Task: estimate the r2SCAN+D4 result for bixbyite indium oxide.
Answer: bulk modulus 172 GPa
Experiment gives In2O3 (Ia-3) a bulk modulus of 184 GPa (powder, synchrotron XRD in diamond anvil cell at room temperature).

Task: estimate the DFT-r2SCAN result for MgCu2-type LuAl2.
Answer: lattice constant a 7.708 Å
When LuAl2 (Fd-3m) is measured, a = 7.744 Å (powder XRD).

Task: estimate the r2SCAN+D3 result for CaMn2O4 marokite.
Answer: spin moment of Mn 3.18 μB
When it is measured, the ordered moment is 3.6 μB (orthorhombic, for Mn, 4.2 K).

Q: What does HSE06, corrected for spin-orbit coupling give for IrAs3 (Im-3)?
A: The theoretical least direct gap is 0.86 eV.

Q: What does PBE+D3 give for C15 NbCo2?
A: The net magnetic moment is 0.00 μB/atom.

Task: estimate the PBE+U result for Bi2MoO6 (P21/c).
Answer: static dielectric constant 36.5

Task: estimate the BEEF-vdW result for Pd2ZrGa (Fm-3m).
Answer: lattice constant a 6.495 Å
When it is measured, a = 6.375 Å (polycrystal, powder XRD).

Task: estimate the r2SCAN0 result for RbCu2VS4 (Ama2).
Answer: theoretical least direct gap 3.16 eV
When it is measured, the band gap is 1.45 eV (optical measurement).

Q: What does vdW-DF3-opt2 give for lead hafnate (Pbam)?
A: The volume is 14.1 Å³/atom.
Measurements on PbHfO3 (Pbam) find a volume of 14.10 Å³/atom (100 K, diffraction).

Task: estimate the DFT-HSE06 result for HoN (Fm-3m) (remark: 4f levels left out).
Answer: theoretical least direct gap 1.35 eV
Measurements on HoN (Fm-3m) find a smallest direct gap of 1.48 eV (film, optical spectroscopy).

Q: What does r2SCAN+D3 give for B2 IrAl?
A: The volume is 13.2 Å³/atom.

Task: estimate the DFT-r2SCAN result for KZn4(BO3)3 (P2/c).
Answer: cohesive energy 5.12 eV per atom

Task: estimate the AM05 result for skutterudite rhodium triantimonide.
Answer: bulk modulus 100 GPa
In the lab, RhSb3 (Im-3) shows a bulk modulus of 95 GPa (skutterudite, powder, 298 K, Birch fit below 10 GPa, B0' fixed at 6, high-pressure XRD).

Task: estimate the HISS result for YLF (I41/a) (geometry: r2SCAN).
Answer: theoretical least direct gap 11.52 eV
In the lab, LiYF4 (I41/a) shows a band gap of 10.0 eV (scheelite).

Task: estimate the vdW-DF2 result for CsDyCdSe3 (Cmcm) (remark: 4f levels left out).
Answer: theoretical band gap 1.73 eV
When it is measured, the band gap is 2.51 eV (single crystal, (001) face).

Task: estimate the r2SCAN+D4 result for 1T-iron(II) iodide.
Answer: formation energy -0.33 eV/atom
Experiment gives it a formation enthalpy of -113 kJ/mol (298 K).

Task: estimate the BLYP result for BaSm2Ti4O12 (Pm).
Answer: formation energy -3.33 eV/atom

Q: What does optB86b-vdW give for RuO2 (P42/mnm)?
A: The net magnetic moment is 0.00 μB/atom.

Q: What does PET-OMATPES (a learned potential that was trained on r2SCAN), at its own relaxed structure and not DFT's give for Nb5Si3 (I4/mcm)?
A: The formation energy is -0.71 eV/atom.
When Nb5Si3 (I4/mcm) is measured, the formation enthalpy is -451.87 kJ/mol (298 K).

Q: What does r2SCAN+D4 give for CsGdHgSe3 (Cmcm) (remark: in its own antiferromagnetic order)?
A: The net magnetic moment is 0.00 μB/atom.

Q: What does an optimally tuned hybrid with spin-orbit coupling give for beta-silver molybdate (geometry: r2SCAN)?
A: The theoretical band gap is 4.82 eV.
As measured, it has an optical gap of 3.38 eV (the highest of five samples, the lowest being 3.30 eV, at an unstated temperature, by diffuse reflectance, on a powder).

Q: What does HSEsol give for linnaeite (tricobalt tetrasulfide)?
A: The lattice constant a is 9.437 Å.
Experimentally, Co3S4 (Fd-3m) has a = 9.42 Å (H1_1 (spinel type), diffraction).

Task: estimate the DFT-r2SCAN result for zinc-blende aluminum arsenide (F-43m).
Answer: bulk modulus 76 GPa
Measurements on AlAs (F-43m) find a bulk modulus of 77 GPa (zincblende).

Task: estimate the B3LYP result for BiTaO4 (Pnna).
Answer: formation energy -2.41 eV/atom